* Cs2O (R-3m), +1.5% shear strain between [0001] and [1-100]: PBE+D3 (remark: doubtful: it relaxed to a cell whose proportions differ from the given one's by over 8%) computed energy band gap 1.11 eV [lab value: Cs2O (R-3m): band gap = 2.0 eV (n-type)]
* Ba2SnGeSe4, sheet: DFT-LDA computed energy band gap 0.47 eV
* Mg4GeSiO8 (P3m1): MS2 computed energy band gap 4.13 eV
* Hf3ZrO8 (Amm2), +1% uniaxial strain along [001]: GLLB-SC computed energy band gap 7.65 eV
* BaPbSr2Hf4O12 (I4/mmm), +1% (001) biaxial strain, out-of-plane dimension fixed: PBE0@PBE computed energy band gap 5.72 eV
* TaNb4N5 (R-3m), pressure: 4 GPa: DFT (PBEsol) computed energy band gap 0.00 eV
* SnBr4 (P2_1/c), [010]–[001] shear strain: +2.25%: rev-vdW-DF2 computed energy band gap 2.21 eV
* Si3C2Sn (P3m1), pressure: 6 GPa: DFT-LDA computed energy band gap 0.00 eV
* hexagonal Li3P (P6_3/mmc): DFT (PBE) computed energy band gap 0.73 eV
* SnSi2 (C2/m), uniaxial strain ∥ [001]: -1%: DFT (PBEsol) computed energy band gap 0.00 eV
* SrCo2 (Fd-3m), at the lattice parameters of SrRh2: DFT (PBEsol) computed energy band gap 0.00 eV
* In3AlAs3Bi (R3m): DFT (PBE) computed energy band gap 0.00 eV
* NaTlZn2H6 (P4/mmm), pressure: 5 GPa: DFT-LDA computed energy band gap 0.00 eV
* ZnTe (F-43m), +2.4% biaxial strain in the (001) plane, other dimensions held: GW (G₀W₀@PBEsol) computed energy band gap 1.58 eV [lab value: unstrained ZnTe (cubic, F-43m): band gap = 2.26 eV (300 K)]
* Tl2RbBiI6 (Fm-3m): PBE0 computed energy band gap 4.02 eV
* FePdSi4 (R-3m), -2.25% (0001) biaxial strain, out-of-plane dimension fixed: r2SCAN+rVV10 computed energy band gap 0.00 eV
* CdIBr (P4/nmm), at the lattice parameters of PbIBr: WC computed energy band gap 0.00 eV
* Ga8P7Sb (Cm): DFT (PBE) computed energy band gap 0.27 eV
* orthorhombic Ag3Sn: rSCAN computed energy band gap 0.00 eV [lab value: band gap = 0 eV (a metal, no gap)]
* β-Y2Si2O7, uniaxial strain ∥ [001]: +1.6%: GW (G₀W₀@PBE) computed energy band gap 6.91 eV
* chlorargyrite (AgCl), at the lattice parameters of NaCl: HSE06@PBE computed energy band gap 2.36 eV [lab value: unstrained AgCl (Fm-3m): band gap = 3.2 eV (298 K)]
* Cd2PI (P3m1), -0.8% equibiaxial strain in (0001): hybrid DFT (HSE06) computed energy band gap 0.70 eV
* Ir2Cu (I4/mcm), at the lattice parameters of Co2Cu: DFT-LDA computed energy band gap 0.00 eV
* cubic perovskite BaZrO3: HSE06@PBE computed energy band gap 5.05 eV [lab value: band gap = 4.93 eV (powder, diffuse reflectance)]
* BeZn3S4 (P3m1): DFT (PBE) computed energy band gap 2.50 eV
* KBBF (KBe2BO3F2): PBE0@PBE computed energy band gap 8.55 eV [lab value: optical gap = 8.43 eV (UV absorption edge)]
* YTaO4 (P-4m2), pressure: 12 GPa: AM05 computed energy band gap 2.15 eV [lab value: YTaO4 (phase not stated) at ambient pressure: optical gap = 5.0 eV (luminescence excitation spectrum)]
* TaNbO5 (P2_1/m), +3% (001) biaxial strain, out-of-plane dimension fixed: HSE06@PBE computed energy band gap 3.47 eV
* La2ScFeO6 (P4/mmm), pressure: 9 GPa: DFT-LDA computed energy band gap 0.00 eV
* Ag2CuAl (I-4m2): rVV10 computed energy band gap 0.00 eV
* cubic SrZrO3 (Pm-3m): HSE06@PBE computed energy band gap 5.25 eV
* GaAl7N8 (Cmmm): HSE06@PBE computed energy band gap 4.78 eV